Computed values

Crystal; Space group; Functional; Remark; Result; observed
4H-SiC; -; DFT (PBEsol); -; "c33 545.8 GPa; c44 157.0 GPa; Voigt-Reuss-Hill Poisson ratio ν_VRH 0.172; empirical Vickers hardness estimate 28.09 GPa; isotropic aggregate VP 12.09 km s⁻¹; polycrystalline transverse sound velocity 7.605 km s⁻¹"; "C33 = 553 GPa (4H, 300 K), C44 = 163 GPa (4H, 300 K), Poisson's ratio = 0.14 (4H, single crystal, 298 K), Knoop hardness = 23.9 GPa (4-layer polytype, ceramic, 300 g load, mixed 4H/6H, powder with 0.98 wt% O, 3.12 g/cm3), longitudinal speed of sound = 13.5 km/s (4H); SiC (phase not stated): transverse speed of sound = 7.5 km/s (ceramic, 298 K, hot-pressed)"
Mg2TaO3; P-3m1; DFT (PBEsol); -; "c33 411.9 GPa; c44 133.7 GPa; Voigt-Reuss-Hill Poisson ratio ν_VRH 0.256; isotropic aggregate VP 6.804 km s⁻¹; polycrystalline transverse sound velocity 3.897 km s⁻¹; Debye temperature from elastic constants 605.0 K"; -
CaNiF6; R-3; PBEsol+U; -; "c33 81.88 GPa; c44 34.04 GPa; Voigt-Reuss-Hill Poisson ratio ν_VRH 0.328; isotropic aggregate VP 4.745 km s⁻¹; polycrystalline transverse sound velocity 2.399 km s⁻¹; Debye temperature from elastic constants 348.9 K"; -
InAl2C; P63/mmc; DFT (PBEsol); -; "c33 231.3 GPa; c44 26.87 GPa; Voigt-Reuss-Hill Poisson ratio ν_VRH 0.264; isotropic aggregate VP 6.048 km s⁻¹; polycrystalline transverse sound velocity 3.426 km s⁻¹; Debye temperature from elastic constants 463.1 K"; -
2H-NbSe2; P63/mmc; r2SCAN+D3(BJ); doubtful: a label or description may not fit the structure that was computed; "c33 50.40 GPa; c44 7.45 GPa"; C33 = 42 GPa (inelastic neutron scattering), C44 = 19.5 GPa
tetragonal TlInSe2; -; DFT (PBEsol); -; "c33 78.83 GPa; c44 12.94 GPa; Voigt-Reuss-Hill Poisson ratio ν_VRH 0.288; isotropic aggregate VP 2.615 km s⁻¹; polycrystalline transverse sound velocity 1.427 km s⁻¹; Debye temperature from elastic constants 157.6 K"; C33 = 83.54 GPa (single crystal, ultrasonic pulse-echo overlap), C44 = 11.88 GPa (single crystal, ultrasonic pulse-echo overlap)
CaMg6La; P-6m2; PBEsol+U; -; "c33 72.21 GPa; c44 12.35 GPa; Voigt-Reuss-Hill Poisson ratio ν_VRH 0.401"; -
Nb3WMo4; P4/mmm; HSE06 hybrid DFT; -; "c33 452.0 GPa; c44 65.31 GPa; Voigt-Reuss-Hill Poisson ratio ν_VRH 0.332; isotropic aggregate VP 5.929 km s⁻¹; polycrystalline transverse sound velocity 2.974 km s⁻¹; Debye temperature from elastic constants 392.1 K"; -